DFT results

Within r2SCAN meta-GGA, the Be1 S2 Se1 Zn2(010) surface (space group Imm2, no. 44) (t_film = 16.7 Å) is found to have a ⟨dNN⟩ of 2.195 Å, a film thickness t from the outermost nuclear positions of 14.93 Å and a closest atom–atom distance of 2.079 Å.

Within PW91, Sn4GeC3 (space group P-43m) is found to have a compression modulus of 91 GPa.

Within SevenNet-l3i5 (machine-learned potential), the (11-20) surface of Pb2STe (space group R-3m) (8.7 Å film) is found to have a surface energy γ of 0.20 J/m^2.

Within HSE06 hybrid DFT, 2H-WS2 is found to have a calculated E_gap of 1.57 eV. As measured, it has a band gap of 1.4 eV (bulk, indirect).

Within GGA-PBE, Ga2 H2 Sr1 (space group P-3m1, no. 164) is found to have a near-Fermi-level density of states (DOS, window half-width ≈ 0.4 eV) of 0.061 states/eV per atom.

A free-standing 2D crystal of Bi1 Ca1 F1 S2 (space group P4/nmm, no. 129) (layer count 2) was studied in DFT-LDA (remark: doubtful: the k-points may have missed a band edge, or a crossing of bands), where its calculated direct gap Eg,dir equals 0.426 eV.

Within LAK, Sb2 Sn1 Te4 (space group R-3m, no. 166) is found to have a calculated direct gap Eg,dir of 0.163 eV.

Within optB88-vdW, the orthorhombic PtGe(010) surface (t_film = 7.5 Å) is found to have a WF of 4.95 eV.

Within MACE-MPA-0 (machine-learned potential), Mo (space group Im-3m, no. 229) is found to have a Voigt–Reuss–Hill shear modulus of 109.4 GPa, a Young's modulus E in the Hill approximation of 293.5 GPa, a second-order elastic constant C11 of 515.8 GPa, a second-order elastic constant C12 of 202.8 GPa, a second-order elastic constant C44 of 85.86 GPa and a νH of 0.341. Experimentally, it has a shear modulus of 120 GPa (bcc), a Young's modulus of 324 GPa (bcc), a C11 of 463 GPa (bcc, single crystal, 300 K), a C12 of 176 GPa (bcc, single crystal, 298 K), a C44 of 110 GPa (single crystal, 293 K, ultrasonic) and a Poisson's ratio of 0.32 (bcc, 298 K).

Within r2SCAN+rVV10+SOC, P substituting for Si (PSi) (next to 4 Si) in ordered Sn0.125Si0.875 (space group P-43m, no. 215) (1/28 substitution) is found to have a calculated energy of the lowest unoccupied state relative to the highest occupied state of 0.000 eV.

Co substituting for Ni in TiNiSi2 (space group Pmmm) (1 in 8) was studied in AM05 (remark: doubtful: it includes the strain energy of another functional's geometry), where its substitution energy E_sub equals 0.11 eV.

As substituting for Te (AsTe) in ordered CdS0.6Se0.2Te0.2 (space group R3m, no. 160) (1/4 substitution) was studied in MACE-MPA-0+D3(BJ) (machine-learned potential), where its substitution energy E_sub equals 0.81 eV.

Within AM05, the orthorhombic Ag3Sn(100) surface (t_film = 4.8 Å) is found to have a calculated E_gap of 0.00 eV. When bulk Ag3Sn (Pmmn) is measured, the band gap is 0 eV (a metal, no gap).

Within GGA-PBEsol, Heusler ScCu2In is found to have a volume per atom of 15.7 Å³/atom. In the lab, it shows a volume of 16.09 Å³/atom (diffraction).

A free-standing 2D crystal of Mo1 Nb1 S6 W1 (space group Cm, no. 8) (1-layer) was studied in PBE+D3(BJ), where its ⟨dNN⟩ equals 2.415 Å, its thickness between the outermost atoms equals 3.149 Å, its lattice parameter a equals 3.220 Å and its unit cell dimension b equals 16.74 Å.

The (11-20) surface of HfNbCN (space group R3m) (6.4 Å film) was studied in PET-OMat-S (machine-learned potential), where its surface energy γ equals 2.69 J/m^2.

O9 Pb3 Ti2 Zr1 (space group Pmm2, no. 25) was studied in GGA-PBE, where its lattice parameter a equals 3.953 Å, its unit cell dimension b equals 11.77 Å and its lattice parameter c equals 4.628 Å.

the ordered W0.5Mo0.5(100) surface (space group Cmmm, no. 65) (t_film = 9.4 Å) was studied in GGA-PBE, where its near-Fermi-level density of states (DOS, window half-width ≈ 0.2 eV) equals 0.982 states/eV per atom.

A neutral N monovacancy (VN) in C1 N2 Nb3 (space group P-6m2, no. 187) (relative to the pure elements, supercell of 24 atoms) was studied in PET-OMAD-S (machine-learned potential), where its defect formation energy equals 3.71 eV.

Within GGA-PBE, P substituting for Sb (PSb) in cuprostibite (Cu2Sb) (1/8 substitution) is found to have a substitution energy E_sub of 0.28 eV.

the Pt2Mo-type VNi2(110) surface (space group Immm, no. 71) (t_film = 10.2 Å) was studied in DFT-LDA (remark: doubtful: it includes the strain energy of another functional's geometry), where its surface energy γ equals 2.96 J/m^2.

A neutral P monovacancy (VP) (site 1 of 6) in ordered In0.5Ga1.5BP3 (space group P3m1, no. 156) (36 atoms per supercell) was studied in GGA-PBEsol, where its largest local spin magnetic moment μ_spin equals 0.128 Bohr magnetons.

the Al2 N3 Y1(110) surface (space group Cmc21, no. 36) (t_film = 5.0 Å) was studied in HSE06@PBE, where its CBM depth below vacuum equals 1.54 eV.

Within GGA-PBEsol, As substituting for Si (AsSi) in Li15 Si4 (space group I-43d, no. 220) (1/8 substitution) is found to have a substitution energy E_sub of -1.93 eV.